Computed values

DFT-PBEsol predicts that SnSi5C6 [P3m1] (at 6 GPa) has a me* of 0.41 m_e.

MACE-MPA-0 (machine-learned potential) predicts that ordered Zr0.5Ti0.5Si [P2_1/m] (+0.5% biaxial strain in the (010) plane) has an E_strained − E_unstrained of 0.705 meV per atom and an average of the two in-plane principal stresses (tension taken as positive) of 1.380 GPa.

DFT-PBE predicts that a 2D form of HfSSe (+3.2% uniaxial strain along a shortest lattice vector, other dimensions held) has a lowest zone-center optical phonon frequency (negative if imaginary) of 98.94 cm⁻¹.

DFT-PBE predicts that Ge3N4 [Fd-3m] (on the lattice of Si3N4) has a bulk modulus B of 481 GPa. In experiments on unstrained Ge3N4 (γ, Fd-3m), the bulk modulus is 296 GPa.

PET-OMAD-S (machine-learned potential) gives Sn3C5 [P-43m] (remark: without LO-TO splitting) a highest-frequency Γ mode without LO–TO splitting of 742 cm⁻¹.

DFT-PBE predicts that MgGeO3 [R32] (-1.6% biaxial strain in the (11-20) plane) has a volume per atom of 9.8 A^3/atom. In experiments on unstrained MgGeO3 (C2/c), the volume is 10.88 Å³/atom (293 K, diffraction).

PET-OMAD-S (machine-learned potential) gives a 2D form of SnSb2Se2Te2 (+0.8% uniaxial strain along a shortest lattice vector) an E_strained − E_unstrained of 0.206 meV per atom and a uniaxial stress (tension positive) of 0.398 N/m.

PBE+D3(BJ) predicts that In3GaSe3S [P3m1] (+2.4% uniaxial strain along [11-20], other dimensions held) (remark: doubtful: the gap is so narrow that the bands may be inverted) has a directionally averaged hole effective mass (harmonic mean) of 0.095 m_e.

HSE06@PBE predicts that Bi5SbSe4Te5 [Cm] (-2.4% biaxial strain in the (001) plane) has a computed minimum direct band gap of 0.502 eV.

optB86b-vdW gives ScBN2 [P-3m1] (on the lattice of AlBN2) (remark: doubtful) a DOS near EF (about ±0.2 eV) of 0.513 states/eV per atom.

PET-OMat-S (machine-learned potential) predicts that pyrite-type PtSb2 [Pa-3] (+2% biaxial strain in the (001) plane) has an E_strained − E_unstrained of 11.42 meV per atom and an average of the two in-plane principal stresses (tension taken as positive) of 3.724 GPa.

PET-OMAD-S (machine-learned potential) gives ordered Ta0.5Nb0.5C [P-6m2] a lowest zone-center optical phonon frequency (negative if imaginary) of 173.6 cm⁻¹.

GFN1-xTB (tight binding) gives ordered Si0.25Ge0.75 [P-4m2] (-1% biaxial strain in the (001) plane) a volume per atom of 23.5 A^3/atom.

DFT-PBE gives Hf2ZrNbO8 [P-42m] (remark: doubtful) a DOS near EF (about ±0.4 eV) of 0.337 states/eV per atom.

DFT-PBEsol predicts that a sheet of Hf2TiS5Se (on the lattice of Hf2ZrS5Se) has a me* of 0.56 m_e.

PBE+D3(BJ) gives Sb2Se2Te [R-3m] (+2% biaxial strain in the (0001) plane, other dimensions held) a lowest zone-center optical phonon frequency (negative if imaginary) of 55.08 cm⁻¹.

DFT-PBE predicts that Co10Ni12AlC6 [Fm-3m] has a formation energy of 0.07 eV atom⁻¹.

DFT-PBE predicts that Sr2ZrVO6 [P4/mmm] (+4.5% biaxial strain in the (001) plane) has a volume per atom of 13.9 A^3/atom.

DFT-PBEsol gives Co2AgAl3 [Cm] (at 1.5 GPa) a DOS near EF (about ±0.2 eV) of 0.535 states/eV per atom.

MS2 gives CsCl-type ScPt (remark: doubtful) a DOS near EF (about ±0.2 eV) of 0.492 states/eV per atom and a mean Fermi velocity ⟨vF⟩ of 8.771 10⁵ m/s.

DFT-PBEsol gives TaW2MoP4 [Cm] a volume per atom of 14.5 A^3/atom.

DFT-r2SCAN gives Mg2SnSiN4 [I-4] a me* of 0.28 m_e.

rigid-ion Morse (force field) predicts that cubic SnO2 [Pa-3] has a volume per atom of 11.1 A^3/atom. When SnO2 (P42/mnm) is measured, the volume is 11.91 Å³/atom (diffraction).

DFT-PBE predicts that Sr2RuSnO6 [I4/m] (-0.75% uniaxial strain along [110]) (remark: not the ground state) has a c of 8.214 Å, a ρ of 6.201 g cm⁻³, an avg. NN distance rNN of 2.130 Å, a minimum first-shell coordination distance d_min of Ru of 1.991 Å, a first-shell Ru bond distance (max.) of 2.038 Å and a ⟨ε⊥⟩ of 0.186 %.

DFT-r2SCAN gives BaSrZnAs2 [P3m1] a computed bandgap of 0.00 eV.

r2SCAN+rVV10 gives BN [P-6m2] (+2% biaxial strain in the (0001) plane) a lowest zone-center optical phonon frequency (negative if imaginary) of 57.67 cm⁻¹.

DFT (LDA) gives AlBN2 [Pmmn] (at 6 GPa) a computed bandgap of 2.99 eV.

CHGNet 0.3.0 (machine-learned potential) predicts that SnSi7 [Amm2] (-2% biaxial strain in the (001) plane) has a volume per atom of 22.0 A^3/atom.

DFT-HSE06 predicts that a 2D form of HfZrN2Cl2 has a computed bandgap of 3.15 eV.

rev-vdW-DF2 predicts that YScInN3 [I4mm] (+2% biaxial strain in the (100) plane) (remark: doubtful) has a me* of 0.30 m_e.

SCAN predicts that HfWCN [R3m] has a DOS near EF (about ±0.2 eV) of 0.299 states/eV per atom and a mean Fermi velocity ⟨vF⟩ of 6.610 10⁵ m/s.

DFT (LDA) predicts that Li2SnMoO6 [R-3] (remark: without LO-TO splitting) has a highest-frequency Γ mode without LO–TO splitting of 849 cm⁻¹.